Calculated properties

Hf4PtZn (space group #65) was studied in BLYP, where its volume per atom equals 20.2 Å³ per atom.
Within GGA-PBEsol, MgZn5Se6 (space group #156) is found to have a volume per atom of 23.0 Å³ per atom.
Within GGA-PBEsol, WC-type RuB (remark: without LO-TO splitting) is found to have a highest optical phonon frequency at Γ of 561 cm-1.
Within r²SCAN, double antiperovskite Na6OSI2 is found to have an electron band mass of 0.29 m0.
AuAgF6 (space group #148) was studied in BEEF-vdW (remark: doubtful: it relaxed to a cell whose proportions differ from the given one's by over 8%), where its volume per atom equals 16.2 Å³ per atom.
ScAu2Ga (space group #225) was studied in AM05, where its calculated bandgap energy equals 0.00 eV.
Within GGA-PBEsol, Ta4NbW (space group #12) (ε_biax = -1.6% in the (010) plane) is found to have a DOS near EF (about ±0.2 eV) of 1.103 states/eV per atom, an E_strain of 8.394 meV/atom and a mean in-plane stress σ∥ (positive = tensile) of -4.960 GPa.
Within r²SCAN, GaAl3N4 (space group #115) (ε_biax = +2% in the (100) plane) is found to have a mean phonon thermal conductivity κph at a temperature of 300 K of 105.3 W/(m K), a lattice contribution to the thermal conductivity normal to the c axis at 300 K of 126.4 W/(m K), a κph ∥ c at 300 K of 63.07 W/(m K) and an average lattice thermal conductivity of the isotopically pure crystal at 300 K of 108.8 W/(m K).
Sc4GaB3O12 (space group P-1) was studied in vdW-DF-C09, where its calculated smallest valence-to-conduction band gap at the same k-point equals 3.462 eV.
BeZn2STe2 (space group #44) was studied in GGA-PBEsol, where its volume per atom equals 22.8 Å³ per atom.
MgCu2Zn (space group #225) was studied in LDA, where its minimum optical phonon frequency ω_min at the Γ point (imaginary modes negative) equals 130.0 cm-1.
GeSb2Se4 (space group #166) was studied in r²SCAN+rVV10 (remark: without LO-TO splitting), where its highest optical phonon frequency at Γ equals 210 cm-1.
Within HSE, Pb4MgS5 (space group #166) is found to have a minimum optical phonon frequency ω_min at the Γ point (imaginary modes negative) of 31.79 cm-1.
YInSe3 (space group #161) was studied in LDA, where its calculated bandgap energy equals 0.97 eV.
Within GGA-PBEsol, PtIn2 (space group Fm-3m) (remark: doubtful: two programs disagree under PBEsol) is found to have a volume per atom of 21.5 Å³ per atom. Experimentally, it has a volume of 21.37 Å³/atom (diffraction).
Within r²SCAN, YNbO4 (space group #14) is found to have a density ρ of 5.187 g/cc, an average nearest-neighbor distance ⟨dNN⟩ of 2.010 Å, a unit-cell edge length a of 5.835 Å, a lattice constant b of 4.971 Å, a lattice parameter c of 5.787 Å and a cell angle beta (conventional cell) of 110.3 degrees. In experiments on YNbO4 (β-fergusonite, C2/c), the density is 5.57 g/cm³ (calculated from cell).